L21 TiFe2Sn
functional: SG4
cell volume per atom: 13.3 Å³ per atom
expt.: volume 14.01 Å³/atom (diffraction)

trigonal Mn5HgS4Se2 (space group P3m1, no. 156)
functional: SevenNet-0 (machine-learned potential)
cell volume per atom: 24.5 Å³ per atom

Ag2CeN2 (space group P-3m1), +1.2% biaxial strain in the (0001) plane
functional: GGA-PBEsol
cell volume per atom: 14.7 Å³ per atom

tetragonal GeSb2Se4 (space group I-4m2, no. 119)
functional: r2SCAN meta-GGA
cell volume per atom: 26.1 Å³ per atom

trigonal HfMo2Se8 (space group P-3m1, no. 164)
functional: r2SCAN+D3(BJ)
cell volume per atom: 28.3 Å³ per atom

monoclinic Fe2Pt5Ni3 (space group C2/m, no. 12), +2% uniaxial strain along [010]
functional: MACE-MPA-0 (machine-learned potential)
cell volume per atom: 13.8 Å³ per atom

rhombohedral Cd2Mg5S4Se3 (space group R3m, no. 160)
functional: GGA-PBEsol
cell volume per atom: 24.7 Å³ per atom

In4Ga2P5As (space group P3m1), +1.5% uniaxial strain along [1-100]
functional: HSE06 hybrid DFT
cell volume per atom: 24.5 Å³ per atom

monoclinic WHf3S4Se4 (space group Cc, no. 9)
functional: GGA-PBEsol
cell volume per atom: 21.8 Å³ per atom

Zr7Mn2 (space group C2/m)
functional: r2SCAN meta-GGA
cell volume per atom: 20.2 Å³ per atom

monoclinic C21H12OTe2 (space group P2/c, no. 13)
functional: r2SCAN+D3(BJ)
remark: doubtful: the cells may differ in a second way, such as a distortion that only some of them made, so their differences needn't come from the stated change
cell volume per atom: 11.4 Å³ per atom

Al6Si5 (space group R-3c), at 20 GPa
functional: HSE06 hybrid DFT
cell volume per atom: 16.1 Å³ per atom